r2SCAN meta-GGA predicts that Zn₂Pd₂MgBa [P3̄m1, No. 164] ((112̄0) biaxial strain, ε = -0.5%) has a cell volume per atom of 21.4 Å3/atom. GGA-PBEsol predicts that KSrNb2O6 [P4/mmm] has a cell volume per atom of 12.8 Å3/atom. r2SCAN+rVV10 gives Cu3Sn [I4/mmm] a cell volume per atom of 13.8 Å3/atom. Measurements on Cu3Sn (Cmcm) find a volume of 14.29 Å³/atom (293 K, diffraction). GGA-PBEsol predicts that Pd₆Te₃Se [R3, No. 146] has a cell volume per atom of 20.2 Å3/atom. HSE06 hybrid DFT predicts that Au3In2Sn [R32] has a cell volume per atom of 22.8 Å3/atom. GGA-PBEsol gives CdAg₂I₄ [P4̄2m, No. 111] a cell volume per atom of 36.1 Å3/atom. HISS predicts that SnNi₆Ta [P4/mmm, No. 123] ((110) biaxial strain, ε = +2%) has a cell volume per atom of 12.4 Å3/atom. GGA-PBEsol predicts that Si₂CGe [P6₃mc, No. 186] ((0001) biaxial strain, ε = -0.75%) has a cell volume per atom of 14.9 Å3/atom. HSE06 hybrid DFT gives galena (PbS) [Fm3̄m, No. 225] a cell volume per atom of 26.6 Å3/atom. Experiment gives it a volume of 26.15 Å³/atom (diffraction). DFT-LDA predicts that VLiNaKSe₄ [I4̄, No. 82] has a cell volume per atom of 25.1 Å3/atom. r2SCAN meta-GGA gives PtLi₂H₄ [I4/mmm, No. 139] a cell volume per atom of 9.3 Å3/atom. HSE06 hybrid DFT gives Ir₄P₄TeSe₃ [R3, No. 146] a cell volume per atom of 16.8 Å3/atom.